DFT results

At the DFT-r2SCAN level, VCrRuGa intermetallic (space group #216) (remark: doubtful: it includes the strain energy of another functional's geometry) shows a formation enthalpy of -0.34 eV atom⁻¹. At the DFT-PBEsol level, pyrite-type PtAs$_{2}$ shows a formation enthalpy of -0.55 eV atom⁻¹. In experiments on it, the formation enthalpy is -176 kJ/mol (give or take 0.051, at 298 K, from decomposition pressures by torsion effusion). At the PET-OMat-S (machine-learned potential) level, CaNiIn$_{4}$ intermetallic (space group #63) shows a formation enthalpy of -0.30 eV atom⁻¹. At the DFT-r2SCAN level, Sc3CoIn (space group P63/mmc) shows a formation enthalpy of -0.34 eV atom⁻¹. According to r²SCAN+D3(BJ)-ATM, the francium lithium magnesium telluride FrLiMgTe$_{2}$ (space group #119) has a formation enthalpy of -1.26 eV atom⁻¹. According to DFT-PBEsol, the niobium vanadium molybdenum silicide NbVMoSi (space group #40) has a formation enthalpy of -0.47 eV atom⁻¹. According to DFT-HSE06, Mg9Si5 (space group P63/m) has a formation enthalpy of -0.13 eV atom⁻¹. At the PET-OMAD-S (machine-learned potential) level, LaSc$_{5}$Zn$_{4}$ intermetallic (space group #123) shows a formation enthalpy of -0.30 eV atom⁻¹. At the OFR2 level, RuRhPt2Al4 (space group P4mm) (remark: doubtful: it includes the strain energy of another functional's geometry) shows a formation enthalpy of -0.93 eV atom⁻¹. According to DFT-PBEsol, GaAlTe3 (space group Cc) has a formation enthalpy of -0.32 eV atom⁻¹. According to MS1, Sc4Pd2AuGa (space group R-3m) (remark: doubtful: it includes the strain energy of another functional's geometry) has a formation enthalpy of -0.90 eV atom⁻¹. According to DFT-r2SCAN, RhAl3S6 (space group R-3) has a formation enthalpy of -1.03 eV atom⁻¹. At the DFT-PBEsol level, Co$_{4}$Ge$_{6}$SnSi (space group #8) shows a formation enthalpy of -0.22 eV atom⁻¹. At the WC level, Al2TeSSe (space group Cc) shows a formation enthalpy of -0.76 eV atom⁻¹. According to MS-PBEl, Mg$_{3}$Ir$_{2}$Ag intermetallic (space group #123) (remark: doubtful: it includes the strain energy of another functional's geometry) has a formation enthalpy of -0.23 eV atom⁻¹. According to DFT-PBEsol, Mg$_{3}$Pt$_{2}$PdGa$_{3}$ intermetallic (space group #189) has a formation enthalpy of -0.65 eV atom⁻¹. According to DFT (LDA), CaCdC$_{4}$N$_{4}$S$_{4}$ (space group #5) (remark: doubtful: it includes the strain energy of another functional's geometry) has a formation enthalpy of -0.18 eV atom⁻¹. At the PET-MAD-S 1.6 (machine-learned potential) level, CdIrAl$_{2}$ intermetallic (space group #63) shows a formation enthalpy of -0.44 eV atom⁻¹. At the optB86b-vdW level, MgBeSi$_{2}$As$_{3}$P (space group #1) (remark: doubtful: it includes the strain energy of another functional's geometry) shows a formation enthalpy of -0.25 eV atom⁻¹. According to DFT-HSE06, Zr$_{2}$PtSi$_{2}$Ge (space group #31) (remark: doubtful: it includes the strain energy of another functional's geometry) has a formation enthalpy of -0.90 eV atom⁻¹. At the r²SCAN+SOC level, ZrIr (space group Cmcm) (remark: doubtful: it includes the strain energy of another functional's geometry) shows a formation enthalpy of -0.96 eV atom⁻¹. At the vdW-DF2 level, Ag$_{2}$Zn$_{2}$InGaS$_{6}$ (space group #1) shows a formation enthalpy of -0.70 eV atom⁻¹. At the DFT (LDA) level, PdFeOTe (space group #129) (remark: doubtful: it includes the strain energy of another functional's geometry) shows a formation enthalpy of -0.64 eV atom⁻¹. At the DFT-PBEsol level, LaAgOSe (space group #129) shows a formation enthalpy of -2.03 eV atom⁻¹. According to DFT-r2SCAN, the sodium beryllium phosphide NaBeP (space group #187) has a formation enthalpy of -0.57 eV atom⁻¹. According to DFT-HSE06, the calcium palladium nitride Ca$_{4}$Pd$_{2}$N (space group #139) (remark: doubtful: it includes the strain energy of another functional's geometry) has a formation enthalpy of -0.64 eV atom⁻¹. According to DFT-PBEsol, Cd$_{2}$Hg$_{2}$SeTe$_{2}$S (space group #8) has a formation enthalpy of -0.30 eV atom⁻¹. According to vdW-DF2, Mn$_{8}$FeCoPt$_{6}$ intermetallic (space group #69) (remark: not the ground state; doubtful: it includes the strain energy of another functional's geometry) has a formation enthalpy of -0.08 eV atom⁻¹. At the DFT-HSE06 level, Ta$_{3}$Mo$_{5}$ intermetallic (space group #229) shows a formation enthalpy of -0.18 eV atom⁻¹. According to r²SCAN-L, the titanium palladium nitride Ti$_{2}$PdN (space group #166) (remark: doubtful: it includes the strain energy of another functional's geometry) has a formation enthalpy of -1.19 eV atom⁻¹. At the DFT-PBEsol level, the lanthanum nickel silicide La$_{3}$NiSi$_{3}$ (space group #44) shows a formation enthalpy of -0.75 eV atom⁻¹. According to DFT (LDA), Ni$_{8}$InSn$_{2}$ intermetallic (space group #71) (remark: doubtful: it includes the strain energy of another functional's geometry) has a formation enthalpy of -0.13 eV atom⁻¹.